DFT results

formula  symmetry  functional  volume [Å³ per atom]  observed
Ir3S8  R-3  r2SCAN  16.7  -
hexagonal K2GeF6  P6_3mc, hexagonal  r²SCAN+rVV10  14.0  K2GeF6 (P-3m1): volume = 14.13 Å³/atom (diffraction)
Ni3Fe4  P-1, triclinic  r2SCAN  11.3  -
InZnAsTe  R3m, rhombohedral  HSE06  28.8  -
Sn2Er2O7  Fd-3m, cubic  r2SCAN  12.5  -
red ZnP2  -  HSE06  20.0  volume = 19.99 Å³/atom (diffraction)
Al9Ir3Ce2  Cmcm, orthorhombic  r2SCAN  17.0  -
Ga3OsTb  Pm-3m, cubic  r2SCAN  17.4  volume = 17.54 Å³/atom (diffraction)